Calculated properties

Task: estimate the SevenNet-l3i5+D3(BJ) (machine-learned potential) result for beta-indium(II) selenide (+1% biaxial strain in the (0001) plane).
Answer: volume per atom 30.3 Å3/atom

Q: What does MACE-MPA-0 (machine-learned potential) give for Y3PS2 (#12) (C2/m order)?
A: The volume per atom is 21.8 Å3/atom.

As measured, SnS (Pnma) has a volume of 24.19 Å³/atom (diffraction).
Task: estimate the PET-MAD-S 1.6 (machine-learned potential) result for SnS (Pm-3m).
Answer: volume per atom 21.9 Å3/atom

As measured, Sb2O3 (Fd-3m) has a volume of 17.34 Å³/atom (diffraction).
Task: estimate the r2SCAN result for Sb2O3 (antimony sesquioxide) (#114).
Answer: volume per atom 17.3 Å3/atom

Q: What does r2SCAN give for BaCaBiBr (R-3m)?
A: The volume per atom is 39.8 Å3/atom.

Experimentally, unstrained MnB4 (C2/m) has a volume of 7.33 Å³/atom (diffraction).
Task: estimate the PET-OMat-S (machine-learned potential) result for MnB4 (manganese tetraboride) (#71) (+2.4% biaxial strain in the (100) plane).
Answer: volume per atom 7.5 Å3/atom

Q: What does r2SCAN give for UFeGa (#189) (remark: doubtful)?
A: The volume per atom is 17.1 Å3/atom.

Q: What does Stillinger-Weber (force field) give for Cd2Hg2STe3 (P3m1)?
A: The volume per atom is 31.4 Å3/atom.

Q: What does BLYP give for Ga2Al2AsSb3 (Fmm2)?
A: The volume per atom is 30.3 Å3/atom.

Experiment gives BaS (Fm-3m) a volume of 32.58 Å³/atom (diffraction).
Q: What does HSE06 give for BaS (barium monosulfide) (#194)?
A: The volume per atom is 32.3 Å3/atom.

Q: What does r2SCAN give for Sc4Ni3In (#166)?
A: The volume per atom is 17.3 Å3/atom.

Q: What does r2SCAN give for CrSbS2 (#12)?
A: The volume per atom is 21.0 Å3/atom.